Lattice constant a, by material and method

ScAgP2S6 (P-31c)
- calculated, r2SCAN+D3(BJ): 6.151 Å
- calculated, PBE+D3(BJ): 6.12 Å
- lab: 6.174 Å (diffraction)

AgGa (Pm-3m)
- calculated, GGA-PBEsol: 3.234 Å
- calculated, r²SCAN: 3.262 Å
- lab: 3.171 Å (diffraction)

FeIn2S4 (Fd-3m)
- calculated, GGA-PBE: 10.66 Å
- calculated, GGA-PBEsol: 10.5 Å
- lab: 10.598 Å (spinel)

NaCl-type USb
- calculated, GGA-PBEsol: 6.092 Å
- lab: 6.19 Å (NaCl type, x-ray diffraction)
- lab: 6.197 Å (NaCl structure)

GdAu4Al8Si (I4/mmm)
- calculated, PBE+U: 6.02 Å
- lab: 5.979 Å (X-ray diffraction)

calcite-type ScBO3 (R-3c)
- calculated, GGA-PBE: 4.793 Å
- calculated, GGA-PBEsol: 4.765 Å
- calculated, r²SCAN: 4.763 Å
- lab: 4.759 Å (calcite type)
- lab: 4.75 Å (calcite type)

ScNi5 (P6/mmm)
- calculated, GGA-PBE: 4.747 Å
- calculated, r²SCAN: 4.704 Å
- calculated, GGA-PBEsol: 4.676 Å
- lab: 4.69 Å (diffraction)

CeCoSiH (P4/nmm)
- calculated, r²SCAN: 3.88 Å
- lab: 3.955 Å

PrB6 (Pm-3m)
- calculated, DFT-LDA: 4.089 Å
- calculated, PBE0: 4.13 Å
- calculated, HSE: 4.131 Å
- calculated, GGA-PBEsol: 4.12 Å
- calculated, r²SCAN: 4.14 Å
- lab: 4.13 Å (cubic, X-ray diffraction)
- lab: 4.132 Å (cubic)
- lab: 4.135 Å (CaB6 type, single crystal, X-ray diffraction)

BaLi2GeSe4 (I-42m)
- calculated, GGA-PBEsol: 6.957 Å
- lab: 6.979 Å (tetragonal)

chalcopyrite CdSnAs2
- calculated, GGA-PBE: 6.215 Å
- calculated, GGA-PBEsol: 6.109 Å
- calculated, HSE: 6.145 Å
- calculated, DFT-LDA: 6.038 Å
- calculated, LAK: 6.271 Å
- lab: 6.094 Å (chalcopyrite, x-ray diffraction)
- lab: 6.092 Å (chalcopyrite, X-ray diffraction)
- lab: 6.099 Å (chalcopyrite, powder XRD)
- lab: 6.093 Å (chalcopyrite, 300 K)

La3AgSiS7 (P63)
- calculated, r²SCAN: 10.49 Å
- calculated, GGA-PBE: 10.49 Å
- lab: 10.421 Å (293 K, diffraction)
- lab: 10.39 Å (hexagonal)